Computed values

Formula, Space group, System, Theory, Volume [Å³ per atom], lab value
C₅BCl₂MnO₅, Fdd2, pressurized to 3 GPa, HSE06+D3, 14.6, "C5BCl2MnO5 (Fdd2) at ambient pressure: volume 17.30 Å³/atom (173 K, diffraction)"
Na₂CdSiSe₄, I4̄2m, -, MS0, 27.9, -